crystal	symmetry	system	theory	result	experimental value
rock-salt NaI	-	-	revPBE+D3	TO phonon at Γ 135 cm⁻¹	zone-centre TO phonon 117 cm⁻¹ (infrared reflectivity oscillator fit)
monoclinic NaSbS2	C2/c	on the r2SCAN structure	HSE06 with spin-orbit coupling	calculated least direct gap 1.50 eV	NaSbS2 (alloy, Fm-3m): smallest direct gap 2.0 eV (film, optical absorption)